DFT results

Within r2SCAN+SOC, Ti3Au2Ga (space group P4/mmm) is found to have a volume of 16.2 Å³ per atom. ZrVNbN3 (space group No. 156) was studied in MACE-MPA-0 (machine-learned potential), where its volume equals 10.7 Å³ per atom. Within r2SCAN, CaFeOS (space group No. 4) (+1.2% biaxial strain in the (100) plane) is found to have a volume of 17.8 Å³ per atom. Experiment gives unstrained CaFeOS (P63mc) a volume of 17.29 Å³/atom (293 K, diffraction). Within vdW-DF-C09, MgZnTe2 (space group Pmc21) (-1.2% biaxial strain in the (100) plane) is found to have a volume of 31.0 Å³ per atom. Ta4MoPd (space group No. 123) was studied in PBEsol, where its volume equals 16.8 Å³ per atom. Sn5Ge4Si (space group No. 44) was studied in GFN1-xTB (tight binding), where its volume equals 28.1 Å³ per atom. Rb3TlCl4 (space group No. 139) (-3% biaxial strain in the (100) plane) was studied in rev-vdW-DF2, where its volume equals 33.5 Å³ per atom. Within HISS+SOC, Sr2Cu3O5 (space group No. 65) is found to have a volume of 13.0 Å³ per atom.